Calculated properties

| crystal | symmetry | case | method | result | lab value |
|---|---|---|---|---|---|
| Ag3SbTe4 | C2/m | - | MACE-MPA-0 (machine-learned potential) | shear modulus (Hill average) 10.35 GPa; Young's modulus (Hill average) 28.56 GPa; Poisson's ratio (Hill average) 0.379; longitudinal speed of sound in a polycrystal 2.714 km/s; transverse speed of sound in a polycrystal 1.197 km/s; elastic Debye temperature 133.3 K | - |
| TiRuAuSn | I-4m2 | - | PET-OMAD-S (machine-learned potential) | shear modulus (Hill average) 50.50 GPa; Young's modulus (Hill average) 138.0 GPa; elastic constant C11 208.0 GPa; elastic constant C12 174.6 GPa; elastic constant C13 129.7 GPa; elastic constant C33 269.8 GPa | - |
| NbRuIrCo | Pmmm | - | PET-OMat-S (machine-learned potential) | shear modulus (Hill average) 139.1 GPa; Young's modulus (Hill average) 353.4 GPa; Poisson's ratio (Hill average) 0.270; longitudinal speed of sound in a polycrystal 5.801 km/s; transverse speed of sound in a polycrystal 3.256 km/s; elastic Debye temperature 446.8 K | - |
| PbGe7 | I-42m | - | PET-OMat-S (machine-learned potential) | shear modulus (Hill average) 32.92 GPa; Young's modulus (Hill average) 80.85 GPa; elastic constant C11 80.57 GPa; elastic constant C12 34.42 GPa; elastic constant C13 34.16 GPa; elastic constant C33 79.62 GPa | - |
| PbGe5 | P3m1 | - | PET-OMat-S (machine-learned potential) | shear modulus (Hill average) 27.32 GPa; Young's modulus (Hill average) 68.58 GPa; elastic constant C11 83.75 GPa; elastic constant C12 27.58 GPa; elastic constant C13 25.27 GPa; elastic constant C33 96.51 GPa | - |
| TiCoAl2 | P4/mmm | - | EAM (force field) | shear modulus (Hill average) 41.93 GPa; Young's modulus (Hill average) 111.6 GPa; elastic constant C11 144.4 GPa; elastic constant C12 102.2 GPa; elastic constant C13 89.12 GPa; elastic constant C33 139.7 GPa | - |
| CdCu2SiSe4 | I-42m | - | MACE-MPA-0 (machine-learned potential) | shear modulus (Hill average) 20.83 GPa; Young's modulus (Hill average) 55.77 GPa; elastic constant C11 77.55 GPa; elastic constant C12 52.24 GPa; elastic constant C13 47.54 GPa; elastic constant C33 70.14 GPa | - |
| TaNb2Ru | F-43m | - | PET-OMat-S (machine-learned potential) | shear modulus (Hill average) 79.01 GPa; Young's modulus (Hill average) 210.8 GPa; elastic constant C11 358.6 GPa; elastic constant C12 137.6 GPa; elastic constant C44 62.95 GPa; Poisson's ratio (Hill average) 0.334 | - |
| TaNbMoP3 | R3 | - | PET-OMAD-S (machine-learned potential) | shear modulus (Hill average) 109.1 GPa; Young's modulus (Hill average) 275.8 GPa; elastic constant C11 264.8 GPa; elastic constant C12 118.0 GPa; elastic constant C13 163.8 GPa; elastic constant C33 392.2 GPa | - |
| LaHAt2 | P63/mmc | - | rVV10 | shear modulus (Hill average) 14.61 GPa; Young's modulus (Hill average) 36.95 GPa; elastic constant C11 64.41 GPa; elastic constant C12 18.28 GPa; elastic constant C13 11.18 GPa | - |
| TiPd2In | Fm-3m | - | PET-OMat-S (machine-learned potential) | shear modulus (Hill average) 19.51 GPa; Young's modulus (Hill average) 55.89 GPa; elastic constant C11 139.6 GPa; elastic constant C12 136.9 GPa; elastic constant C44 58.86 GPa; Poisson's ratio (Hill average) 0.432 | - |
| RuAl2 | I4/mmm | - | PET-OMAD-S (machine-learned potential) | shear modulus (Hill average) 108.9 GPa; Young's modulus (Hill average) 268.1 GPa; elastic constant C11 281.1 GPa; elastic constant C12 114.9 GPa; elastic constant C13 112.4 GPa; elastic constant C33 254.9 GPa | - |
| LaLuScMg3 | I4/mmm | - | MACE-MPA-0 (machine-learned potential) | shear modulus (Hill average) 21.74 GPa; Young's modulus (Hill average) 55.38 GPa; elastic constant C11 84.72 GPa; elastic constant C12 0.88 GPa; elastic constant C13 34.93 GPa; elastic constant C33 56.98 GPa | - |
| marcasite FeTe2 | - | - | r2SCAN | shear modulus (Hill average) 80.29 GPa; Young's modulus (Hill average) 189.1 GPa; Poisson's ratio (Hill average) 0.178; longitudinal speed of sound in a polycrystal 5.016 km/s; transverse speed of sound in a polycrystal 3.140 km/s | - |
| Sc2ZrNbGe2 | P-4m2 | - | MACE-MPA-0 (machine-learned potential) | shear modulus (Hill average) 42.83 GPa; Young's modulus (Hill average) 112.5 GPa; elastic constant C11 142.2 GPa; elastic constant C12 121.4 GPa; elastic constant C13 54.15 GPa; elastic constant C33 163.4 GPa | - |
| Cs3AgO | P6_3/mmc | - | SevenNet-0+D3(BJ) (machine-learned potential) | shear modulus (Hill average) 5.77 GPa; Young's modulus (Hill average) 15.46 GPa; elastic constant C11 26.47 GPa; elastic constant C12 12.56 GPa; elastic constant C13 7.31 GPa; elastic constant C33 37.50 GPa | - |
| AlAsO4 | Cmmm | - | SevenNet-l3i5 (machine-learned potential) | shear modulus (Hill average) 133.3 GPa; Young's modulus (Hill average) 328.4 GPa; Poisson's ratio (Hill average) 0.232; longitudinal speed of sound in a polycrystal 8.804 km/s; transverse speed of sound in a polycrystal 5.199 km/s; elastic Debye temperature 815.1 K | - |
| LiScBr4 | P2/m | - | rVV10 | shear modulus (Hill average) 9.29 GPa; Young's modulus (Hill average) 24.03 GPa; Poisson's ratio (Hill average) 0.293 | - |
| Sr2AgCuSe4 | C2/m | - | r2SCAN | shear modulus (Hill average) 15.02 GPa; Young's modulus (Hill average) 40.31 GPa; Poisson's ratio (Hill average) 0.342; longitudinal speed of sound in a polycrystal 3.514 km/s; transverse speed of sound in a polycrystal 1.723 km/s; elastic Debye temperature 191.6 K | - |
| MgAl2Se4 | I-42m | - | PET-OMat-S (machine-learned potential) | shear modulus (Hill average) 19.19 GPa; Young's modulus (Hill average) 48.87 GPa; elastic constant C11 56.55 GPa; elastic constant C12 40.08 GPa; elastic constant C13 21.90 GPa; elastic constant C33 48.98 GPa | - |
| Bi2Ir | Fm-3m | - | PET-OMAD-S (machine-learned potential) | shear modulus (Hill average) 32.00 GPa; Young's modulus (Hill average) 87.14 GPa; elastic constant C11 164.3 GPa; elastic constant C12 75.31 GPa; elastic constant C44 25.59 GPa; Poisson's ratio (Hill average) 0.362 | - |
| Au2AlGaSSe3 | P1 | - | PBEsol | shear modulus (Hill average) 15.50 GPa; Young's modulus (Hill average) 42.02 GPa; highest zone-centre vibration of the computed cell 374.4 cm⁻¹; energy of mixing from Au2Ga2SSe3 and Au2Al2SSe3 in the C2 structure 1.175 meV/atom; Poisson's ratio (Hill average) 0.355; longitudinal speed of sound in a polycrystal 3.152 km/s | - |
| CdZn2S2Te | P3m1 | - | PET-OMat-S (machine-learned potential) | shear modulus (Hill average) 21.79 GPa; Young's modulus (Hill average) 57.27 GPa; elastic constant C11 84.39 GPa; elastic constant C12 35.29 GPa; elastic constant C13 31.69 GPa; elastic constant C33 96.48 GPa | - |
| MgCd2S2Se | Imm2 | - | PBEsol | shear modulus (Hill average) 16.63 GPa; Young's modulus (Hill average) 45.44 GPa; Poisson's ratio (Hill average) 0.367; longitudinal speed of sound in a polycrystal 4.277 km/s; transverse speed of sound in a polycrystal 1.963 km/s | - |
| YAlC | Cmcm | - | PET-OMat-S (machine-learned potential) | shear modulus (Hill average) 72.63 GPa; Young's modulus (Hill average) 173.7 GPa; Poisson's ratio (Hill average) 0.196; longitudinal speed of sound in a polycrystal 6.673 km/s; transverse speed of sound in a polycrystal 4.105 km/s; elastic Debye temperature 530.5 K | - |
| HfO2 | P42/nmc | at 2.5 GPa | PET-OMAD-S (machine-learned potential) | shear modulus (Hill average) 83.10 GPa; Young's modulus (Hill average) 218.4 GPa; elastic constant C11 392.6 GPa; elastic constant C12 227.4 GPa; elastic constant C13 66.03 GPa; elastic constant C33 317.4 GPa | HfO2 (P21/c) at ambient pressure: shear modulus = 109.2 GPa (powder, sonic resonance at room temperature), Young's modulus = 283.6 GPa (powder, sonic resonance at room temperature) |
| CdHg2ZnTe2S2 | Cm | - | MACE-MPA-0 (machine-learned potential) | shear modulus (Hill average) 14.58 GPa; Young's modulus (Hill average) 38.95 GPa; highest zone-centre vibration of the computed cell 243.6 cm⁻¹; energy of mixing from CdHg2ZnTe4 and CdHg2ZnS4 in the Cm structure 48.52 meV/atom; Poisson's ratio (Hill average) 0.336; longitudinal speed of sound in a polycrystal 3.071 km/s | - |
| K2CdZnP2 | P-6m2 | - | PET-OMat-S (machine-learned potential) | shear modulus (Hill average) 20.91 GPa; Young's modulus (Hill average) 51.57 GPa; elastic constant C11 92.39 GPa; elastic constant C12 33.63 GPa; elastic constant C13 8.54 GPa; elastic constant C33 39.35 GPa | - |
| SrMnIrAs2 | F222 | - | SevenNet-0 (machine-learned potential) | shear modulus (Hill average) 18.61 GPa; Young's modulus (Hill average) 50.07 GPa; highest zone-centre vibration of the computed cell 215.0 cm⁻¹; Poisson's ratio (Hill average) 0.345; longitudinal speed of sound in a polycrystal 3.144 km/s; transverse speed of sound in a polycrystal 1.529 km/s | - |
| CaGa2Se2Te2 | Cccm | - | PET-OMAD-S (machine-learned potential) | shear modulus (Hill average) 17.17 GPa; Young's modulus (Hill average) 43.61 GPa; Poisson's ratio (Hill average) 0.270; longitudinal speed of sound in a polycrystal 3.260 km/s; transverse speed of sound in a polycrystal 1.830 km/s; elastic Debye temperature 201.1 K | - |
| Al3BN2P2 | P-4m2 | - | r2SCAN | shear modulus (Hill average) 104.5 GPa; Young's modulus (Hill average) 256.8 GPa; elastic constant C11 322.4 GPa; elastic constant C12 40.21 GPa; elastic constant C13 116.1 GPa | - |
| Ba2ZrSnO6 | I4/m | - | PET-OMAD-S (machine-learned potential) | shear modulus (Hill average) 89.81 GPa; Young's modulus (Hill average) 225.0 GPa; elastic constant C11 269.0 GPa; elastic constant C12 98.93 GPa; elastic constant C13 86.65 GPa; elastic constant C33 282.1 GPa | - |